First-principles data

crystal & symmetry & case & theory & remark & result & measured \\
\hline
tetragonal AlC₂ScZn & P-4m2 & - & RPBE & - & mean electron effective mass 0.21 m_e & - \\
monoclinic CCa₅Mn₄O₁₃ & Pm & - & PBE+U & - & largest spin moment on one atom 3.860 μB & - \\
calcite-type BGaO₃ & - & -3% biaxial strain in the (0001) plane & DFT (PBE) & doubtful & hole mass (harmonic mean over directions) 1.727 m_e; energy relative to the unstrained cell 25.51 meV/atom & - \\
hexagonal CSi & P-6m2 & - & GFN1-xTB (tight binding) & - & bulk modulus 198 GPa & CSi (zinc-blende (B3, 3C), F-43m): bulk modulus = 221 GPa (powder, 300 K, in situ synchrotron XRD) \\
orthorhombic AlInPSb & Pmm2 & +1.5% uniaxial strain along [100] & DFT (PBEsol) & - & lattice constant a 4.268 Å; lattice constant b 4.270 Å; lattice constant c 5.960 Å; density 4.502 g/cm³; mean distance to the nearest neighbour 2.530 Å; shortest distance from Al to its first shell of neighbours 2.451 Å & - \\
rhombohedral CdSe₂Zn & R3m & - & r2SCAN+D4 & - & volume 25 Å³/atom & - \\
SnZnSe2 & - & sheet & DFT (r2SCAN) & - & calculated smallest direct gap 2.348 eV & - \\
rhombohedral Al₂Cu₃Ru₃ & R-3m & - & SevenNet-l3i5 (machine-learned potential) & without LO-TO splitting & highest zone-center phonon frequency 295 cm-1 & - \\
tetragonal InN₂Sc & P4/mmm & -1% uniaxial strain along [100] & DFT (PBEsol) & - & lowest optical phonon at the zone centre (negative if imaginary) 151.6 cm⁻¹ & - \\
In2GaAl2P5 & R3m & +1% biaxial strain in the (10-10) plane, other dimensions held & DFT (PBEsol) & - & hole mass (harmonic mean over directions) 0.232 m_e; energy relative to the unstrained cell 2.517 meV/atom; mean in-plane stress, positive in tension 1.777 GPa & - \\
hexagonal AlB₇N₈ & P-6m2 & at 6 GPa & DFT (LDA) & - & calculated band gap 1.6 eV & - \\
monoclinic S₃Sb₂Sc₂Te₃ & Cm & - & PBE+D3(BJ) & - & formation energy -0.9 eV/atom & - \\
tetragonal Co₅Fe₄Ni & P4/mmm & +1.5% uniaxial strain along [100] & DFT (r2SCAN) & - & net magnetic moment 2.1 μB/atom & - \\
NaMnCl4 & Cmmm & - & DFT (PBEsol) & - & net magnetic moment 0.7 μB/atom & - \\
orthorhombic In₃Pb & Cmmm & - & WC & - & volume 27 Å³/atom & - \\
cubic Nb₃Tl & Pm-3n & - & DFT (PBEsol) & - & density 10.92 g/cm³; mean distance to the nearest neighbour 2.716 Å; lattice constant a 5.277 Å; mean distance from the Tl site to its 12 nearest neighbours 2.950 Å & a = 5.297 Å (diffraction) \\